crystal, symmetry, case, method, remark, result, experimental value
tin dioxide, #61, -, DFT-PBEsol, -, volume 12.7 Å³ per atom, SnO2 (P42/mnm): volume = 11.91 Å³/atom (diffraction)
Fr2LaInI6, #225, -, DFT-PBEsol, -, hole mass (harmonic mean over directions) 0.384 m_e, -
NaBHfO4, #82, -, DFT-PBEsol, -, hole mass (harmonic mean over directions) 3.175 m_e; shear modulus (Hill average) 28.61 GPa; Young's modulus (Hill average) 72.99 GPa; elastic constant C11 102.8 GPa; elastic constant C12 30.36 GPa, -
BaHfSe3, P-1, -, DFT-PBEsol, "doubtful: differences from other cells or methods may come from unequal k-meshes, smearings or other settings", lowest optical phonon at the zone centre (negative if imaginary) 24.67 cm⁻¹, -
double perovskite Cs2AgInF6, -, -, DFT-HSE06, -, calculated smallest direct gap 4.216 eV, -
VPd3, R-3m, -, BLYP, -, net magnetic moment 0.34 μB per atom, -
LiAgIn2, Fm-3m, -, MACE-MPA-0 (machine-learned potential), -, volume 20.5 Å³ per atom, -
WCoPt, #44, "+2% uniaxial strain along [010], other dimensions held", DFT-PBEsol, -, lowest optical phonon at the zone centre (negative if imaginary) 116.8 cm⁻¹, -
Pr2Zn2Al4SiGe, #38, -, DFT-PBEsol, -, formation energy -0.44 eV per atom, -
WPdPt, Cmcm, -, DFT-PBEsol, -, volume 14.8 Å³ per atom, -
Cu2CdSiSe4, #121, -, DFT-r2SCAN, without LO-TO splitting, highest zone-center phonon frequency 406 cm⁻¹, -
Cd2Mg5O7, R3m, -, MACE-MPA-0 (machine-learned potential), -, shear modulus (Hill average) 32.11 GPa; Young's modulus (Hill average) 86.71 GPa; elastic constant C11 150.0 GPa; elastic constant C12 64.59 GPa; elastic constant C13 60.00 GPa; elastic constant C33 205.7 GPa, -